formula & symmetry & system & experiment & theory & result \\
\hline
Zn3Cd3SeSTe4 & Pm, No. 6 & m/n superlattice, m = 1, n = 1 & - & DFT-r2SCAN & density 5.508 g/cm³; mean distance to the nearest neighbour 2.581 Å; lattice constant a 7.560 Å; lattice constant b 4.324 Å; lattice constant c 10.65 Å; β of the conventional cell 90.01 ° \\
orthorhombic BaSrCa$_{2}$Ag$_{2}$ & No. 38 & (1,1) superlattice & - & DFT-r2SCAN & density 4.044 g/cm³; mean distance to the nearest neighbour 3.224 Å; lattice constant a 5.927 Å; lattice constant b 3.901 Å; lattice constant c 18.50 Å; mean distance from Sr to its 14 nearest neighbours 3.818 Å \\
orthorhombic Nb$_{2}$NiPtGe$_{2}$ & No. 26 & (1,1) superlattice & - & DFT-r2SCAN & density 10.73 g/cm³; mean distance to the nearest neighbour 2.479 Å; lattice constant a 3.801 Å; lattice constant b 7.394 Å; lattice constant c 6.441 Å; mean distance from Ni to its 4 nearest neighbours 2.382 Å \\
Ti2Si & I4/mcm & - & - & DFT-r2SCAN & density 4.443 g/cm³; mean distance to the nearest neighbour 2.573 Å; lattice constant a 6.134 Å; lattice constant c 4.920 Å; mean distance from Ti to its 15 nearest neighbours 2.978 Å \\
MnCo2Al & Fm-3m & - & a = 5.754 Å (polycrystal, X-ray diffraction) & DFT-PBEsol & density 7.460 g/cm³; mean distance to the nearest neighbour 2.435 Å; lattice constant a 5.624 Å; mean distance from Al to its 8 nearest neighbours 2.435 Å \\
Mg2Zn2SSe3 & Fmm2 & 1 + 1 superlattice & - & DFT-HSE06 & density 3.914 g/cm³; mean distance to the nearest neighbour 2.435 Å; lattice constant a 8.105 Å; lattice constant b 8.140 Å; lattice constant c 11.53 Å; mean distance from Zn to its 4 nearest neighbours 2.455 Å \\
tetragonal Cu$_{2}$AlGaTe$_{4}$ & No. 82 & (1,1) superlattice & - & DFT-HSE06 & density 5.518 g/cm³; mean distance to the nearest neighbour 2.608 Å; lattice constant a 6.065 Å; lattice constant c 12.01 Å; mean distance from Ga to its 4 nearest neighbours 2.642 Å; mean distance from Al to its 4 nearest neighbours 2.632 Å \\
cubic MnRh & No. 221 & - & a = 3.051 Å (β (CsCl type), quenched from 900/550 °C) & DFT-PBEsol & density 9.829 g/cm³; mean distance to the nearest neighbour 2.587 Å; lattice constant a 2.988 Å; mean distance from Mn to its 12 nearest neighbours 2.721 Å \\
orthorhombic CsAuHgTeSe & No. 39 & (1,1) superlattice & - & DFT-HSE06 & density 6.799 g/cm³; mean distance to the nearest neighbour 2.774 Å; lattice constant b 7.184 Å; lattice constant c 14.40 Å; mean distance from Te to its 3 nearest neighbours 2.762 Å; mean distance from Se to its 3 nearest neighbours 2.646 Å \\
orthorhombic Fe$_{3}$AlSiGe & No. 51 & (2,2) superlattice & - & DFT-r2SCAN & density 7.421 g/cm³; mean distance to the nearest neighbour 2.369 Å; lattice constant a 3.963 Å; lattice constant b 8.391 Å; lattice constant c 7.947 Å; mean distance from Si to its 8 nearest neighbours 2.386 Å \\
SrCaGe2N2 & P4mm & 1 + 1 superlattice & - & DFT-r2SCAN & density 4.823 g/cm³; mean distance to the nearest neighbour 2.044 Å; lattice constant a 3.765 Å; lattice constant c 7.311 Å; mean distance from Ca to its 5 nearest neighbours 2.625 Å; mean distance from Sr to its 5 nearest neighbours 2.630 Å \\
MgZnSn2Sb4 & I-4 & 1 + 1 superlattice & - & DFT-HSE06 & density 5.097 g/cm³; mean distance to the nearest neighbour 2.731 Å; lattice constant a 6.430 Å; lattice constant c 12.83 Å; mean distance from Zn to its 4 nearest neighbours 2.679 Å; mean distance from Mg to its 4 nearest neighbours 2.804 Å \\
tetragonal NdPt$_{2}$Ge$_{2}$ & No. 139 & - & a = 4.38, c = 9.865 Å (CeAl2Ga2 type) & DFT-PBEsol & density 12.10 g/cm³; mean distance to the nearest neighbour 2.654 Å; lattice constant a 4.269 Å; lattice constant c 10.24 Å; mean distance from Ge to its 5 nearest neighbours 2.504 Å \\
rhombohedral PtAuAg$_{2}$ & No. 166 & (4,4) superlattice & - & DFT-r2SCAN & density 15.12 g/cm³; mean distance to the nearest neighbour 2.849 Å; lattice constant a 2.850 Å; lattice constant c 113.9 Å; mean distance from Au to its 12 nearest neighbours 2.888 Å; mean distance from Pt to its 12 nearest neighbours 2.850 Å \\
tetragonal BaLu$_{2}$O$_{2}$ & No. 139 & - & - & DFT-r2SCAN & density 6.313 g/cm³; mean distance to the nearest neighbour 2.545 Å; lattice constant a 3.919 Å; lattice constant c 17.78 Å; mean distance from Lu to its 4 nearest neighbours 2.202 Å \\
monoclinic Rb$_{2}$K$_{2}$ZnCdPbSn & No. 8 & (1,1) superlattice & - & DFT-HSE06 & density 3.889 g/cm³; mean distance to the nearest neighbour 3.257 Å; lattice constant a 8.606 Å; lattice constant b 11.29 Å; lattice constant c 6.617 Å; β of the conventional cell 91.01 ° \\
PtPdFe3 & I4mm & - & - & DFT-PBEsol & density 12.16 g/cm³; mean distance to the nearest neighbour 2.488 Å; lattice constant a 2.827 Å; lattice constant c 16.03 Å; mean distance from Fe to its 11 nearest neighbours 2.572 Å \\
orthorhombic CoNiSi$_{2}$ & No. 25 & (3,3) superlattice & - & DFT-PBEsol & density 6.512 g/cm³; mean distance to the nearest neighbour 2.319 Å; lattice constant a 2.831 Å; lattice constant b 9.990 Å; lattice constant c 4.702 Å; mean distance from Ni to its 10 nearest neighbours 2.473 Å \\
ScHf2P & Cmcm & - & - & DFT-r2SCAN & density 9.207 g/cm³; mean distance to the nearest neighbour 2.678 Å; lattice constant a 3.521 Å; lattice constant b 10.63 Å; lattice constant c 8.341 Å; mean distance from P to its 9 nearest neighbours 2.770 Å \\
orthorhombic Rb$_{2}$Cu$_{2}$SSe & No. 38 & - & - & DFT-HSE06 & density 3.474 g/cm³; mean distance to the nearest neighbour 2.597 Å; lattice constant a 5.109 Å; lattice constant b 5.133 Å; lattice constant c 14.91 Å; mean distance from Rb to its 9 nearest neighbours 3.613 Å \\
LaSCl & P4/nmm & - & LaSCl (orthorhombic, α-CeSI type, Pbca): density 4.16 g/cm³ (X-ray density, X-ray powder diffraction) & DFT-PBEsol & density 5.009 g/cm³; mean distance to the nearest neighbour 2.869 Å; lattice constant a 4.250 Å; lattice constant c 7.578 Å; mean distance from La to its 9 nearest neighbours 2.991 Å \\
rhombohedral NbS$_{2}$ & No. 160 & - & NbS2 (rhombohedral, R3m): density 4.4 g/cm³ (298 K) & r2SCAN+D3(BJ) & density 4.528 g/cm³; mean distance to the nearest neighbour 2.471 Å; lattice constant a 3.350 Å; lattice constant c 35.54 Å; mean distance from Nb to its 6 nearest neighbours 2.472 Å \\
orthorhombic MnFePtNi$_{3}$ & No. 47 & (2,2) superlattice & - & DFT-PBEsol & density 11.27 g/cm³; mean distance to the nearest neighbour 2.492 Å; lattice constant a 2.627 Å; lattice constant b 10.37 Å; lattice constant c 10.43 Å; mean distance from Fe to its 12 nearest neighbours 2.512 Å \\
hexagonal Cu & No. 191 & - & Cu (fc cubic, Fm-3m): density 8.96 g/cm³ (293 K) & DFT-PBEsol & density 9.132 g/cm³; mean distance to the nearest neighbour 2.372 Å; lattice constant a 4.057 Å; lattice constant c 2.432 Å; mean distance from Cu to its 11 nearest neighbours 2.548 Å \\
Nb2V2CrMoAl2 & Pmn21 & 2 + 2 superlattice & - & DFT-r2SCAN & density 6.799 g/cm³; mean distance to the nearest neighbour 2.491 Å; lattice constant a 4.950 Å; lattice constant b 6.790 Å; lattice constant c 7.116 Å; mean distance from Mo to its 14 nearest neighbours 2.882 Å \\
Mn4Al2InGa & P4/mmm & 2 + 2 superlattice & - & DFT-PBEsol & density 6.983 g/cm³; mean distance to the nearest neighbour 2.632 Å; lattice constant a 3.888 Å; lattice constant c 14.42 Å; mean distance from In to its 12 nearest neighbours 2.730 Å; mean distance from Ga to its 12 nearest neighbours 2.639 Å \\
rhombohedral Cu$_{3}$Ni$_{3}$Li$_{2}$ & No. 166 & (1,1) superlattice & - & DFT-r2SCAN & density 7.205 g/cm³; mean distance to the nearest neighbour 2.491 Å; lattice constant a 4.982 Å; lattice constant c 12.24 Å; mean distance from Cu to its 12 nearest neighbours 2.494 Å; mean distance from Ni to its 12 nearest neighbours 2.494 Å \\
orthorhombic CdHgOTe & No. 24 & (1,1) superlattice & - & DFT-r2SCAN & density 7.702 g/cm³; mean distance to the nearest neighbour 2.391 Å; lattice constant a 5.847 Å; lattice constant b 5.861 Å; mean distance from Cd to its 2 nearest neighbours 2.204 Å; mean distance from Hg to its 2 nearest neighbours 2.325 Å \\
tetragonal RhAuCd$_{2}$In$_{2}$ & No. 123 & (2,2) superlattice & - & DFT-r2SCAN & density 9.428 g/cm³; mean distance to the nearest neighbour 2.743 Å; lattice constant a 4.514 Å; lattice constant c 13.04 Å; mean distance from In to its 10 nearest neighbours 3.039 Å; mean distance from Cd to its 10 nearest neighbours 3.047 Å \\
trigonal Ga$_{2}$B$_{2}$P$_{3}$Sb & No. 156 & - & - & DFT-r2SCAN & density 4.390 g/cm³; mean distance to the nearest neighbour 2.132 Å; lattice constant a 3.283 Å; lattice constant c 15.22 Å; mean distance from B to its 4 nearest neighbours 2.035 Å \\
cubic KCdF$_{3}$ & - & - & - & DFT-PBEsol & density 4.088 g/cm³; mean distance to the nearest neighbour 2.378 Å; lattice constant a 4.392 Å; mean distance from Cd to its 6 nearest neighbours 2.196 Å \\
orthorhombic CrV$_{2}$C & No. 63 & - & - & DFT-r2SCAN & density 6.679 g/cm³; mean distance to the nearest neighbour 2.148 Å; lattice constant a 2.914 Å; lattice constant b 8.306 Å; lattice constant c 6.817 Å; mean distance from Cr to its 15 nearest neighbours 2.622 Å \\